formula, symmetry, system, method, result, lab value
WC-type NbN, "P-6m2, No. 187", "Ta_{Nb}, 25% Ta", DFT (r2SCAN), length of lattice vector a 2.950 Å; c 2.880 Å; average distance from the dopant site to its 6 nearest neighbors 2.223 Å; volume change per atom -0.096 %, -
SiGe, "P63mc, No. 186", "Bi_{Ge} (site 1 of 2), 1 in 16", DFT (PBEsol), length of lattice vector a 3.958 Å; c 12.89 Å; average distance from the dopant site to its 4 nearest neighbors 2.657 Å; volume change per atom 2.062 %, -
YSeH, "P-6m2, No. 187", "Hf_{Y}, under +0.5% of biaxial strain in the (0001) plane (on the ordered crystal's own axes), 1 in 8", DFT (PBE), length of lattice vector a 3.863 Å; c 3.860 Å; average distance from the dopant site to its 3 nearest neighbors 2.018 Å; volume change per atom -1.261 %, -
cobalt nickel silicide Co2NiSi6, "Immm, No. 71", -, DFT-LDA, length of lattice vector a 3.748 Å; lattice constant b 5.301 Å; c 11.23 Å; volumetric mass density 5.137 g/cm³; mean distance to the closest neighbouring atom 2.286 Å; min. internuclear distance 2.280 Å, -
niobium selenide Nb2Se3, "P-1, No. 2", -, DFT (PBE), length of lattice vector a 3.441 Å; lattice constant b 6.642 Å; c 9.292 Å, -
NbVO5, Cm, -, DFT (r2SCAN), length of lattice vector a 12.28 Å; lattice constant b 3.703 Å; c 4.036 Å; volumetric mass density 4.052 g/cm³; mean distance to the closest neighbouring atom 1.760 Å; interaxial angle β in the conventional cell 90.77 degrees, -
indium gallium antimonide InGaSb2, "P3m1, No. 156", -, DFT (PBEsol), length of lattice vector a 4.444 Å; c 7.337 Å; volumetric mass density 5.665 g/cm³; mean distance to the closest neighbouring atom 2.694 Å; min. internuclear distance 2.655 Å, -
AlGaNAs, "Pmm2, No. 25", "Si_{Ga}, 12.5% Si", DFT (PBE), length of lattice vector a 3.567 Å; lattice constant b 3.738 Å; c 4.998 Å; average distance from the dopant site to its 2 nearest neighbors 1.790 Å; volume change per atom 0.463 %, -
wurtzite InAs, "P63mc, No. 186", -, DFT (r2SCAN), length of lattice vector a 4.311 Å; c 7.083 Å, a = 4.274 Å (wurtzite)
PTaC2, "P3m1, No. 156", -, PBE+D3(BJ), length of lattice vector a 3.133 Å; c 12.51 Å; volumetric mass density 7.373 g/cm³; mean distance to the closest neighbouring atom 1.950 Å; average interlayer spacing 12.51 Å, -
fcc Sc, -, -, DFT (PBEsol), length of lattice vector a 4.549 Å; volumetric mass density 3.173 g/cm³; mean distance to the closest neighbouring atom 3.216 Å; average nearest-neighbor distance around Sc (CN = 12) 3.216 Å, "a = 4.541 Å (diffraction); Sc (hexagonal, P63/mmc): density = 2.99 g/cm³ (298 K)"
rock-salt ScN, "Fm-3m, No. 225", -, DFT (PBEsol), length of lattice vector a 4.473 Å, a = 4.496 Å (face-centred cubic)